* Li2GeO3 [#36]: HSE06 electronic permittivity 2.76, lowest optical vibration at Γ 158 cm⁻¹, highest vibration at Γ, with the longitudinal shift 912 cm⁻¹
* α-Pt2Si: r2SCAN volume 15.4 Å³/atom [lab value: volume = 15.49 Å³/atom (diffraction)]
* LaCuZnP2 [#156]: r2SCAN density 5.66 g/cm³, energy above competing phases -34 meV/atom, cohesive energy 4.13 eV/atom
* Ca2BiCl [#166]: r²SCAN+rVV10 static dielectric constant 23.4
* elpasolite Cs2LiLuCl6: r²SCAN+rVV10 bulk modulus 27 GPa
* Ba3ZnNb2O9 [#164]: HSE06 theoretical band gap 4.35 eV
* Rb2GeF6 [#164]: r²SCAN+rVV10 (remark: without LO-TO splitting) highest zone-center phonon 608 cm-1
* Hf2CN [#166]: r2SCAN formation energy -1.56 eV/atom
* BeSe [P63/mmc]: HSE06 theoretical least direct gap 3.26 eV, theoretical band gap with spin-orbit coupling 1.01 eV, density 5.00 g/cm³, energy above competing phases 545 meV/atom [lab value: BeSe (F-43m): band gap = 4.0 eV; BeSe (sphalerite, F-43m): density = 4.315 g/cm³; BeSe (zincblende, F-43m): smallest direct gap = 5.5 eV (direct gap at zone centre)]
* α-TiNBr: r²SCAN+D4 electron effective mass 0.42 m_e
* α-CsPbI3: r²SCAN+rVV10, averaged at 300 K mean hole mass 0.15 mₑ
* SmPt2Si2 (112) surface [#129]: r2SCAN work function 4.14 eV
* marcasite-type RuP2: r2SCAN density 6.19 g/cm³, energy above competing phases -76 meV/atom, cohesive energy 5.05 eV/atom [lab value: density = 6.261 g/cm³ (x-ray)]
* perovskite Ti3AlN: r2SCAN volume 13.9 Å³/atom
* alpha-LiGaO2: HSE06 theoretical least direct gap 6.15 eV, density 5.13 g/cm³, energy above competing phases 62 meV/atom [lab value: LiGaO2 (Pna21): band gap = 5.6 eV (powder, optical band gap); LiGaO2 (orthorhombic, point group mm2, Pna21): density = 4.187 g/cm³ (single crystal)]
* FeOCl-type HfNCl: HSE06 theoretical least direct gap 3.28 eV [lab value: HfNCl (R-3m): smallest direct gap = 4.0 eV (powder, optical spectroscopy)]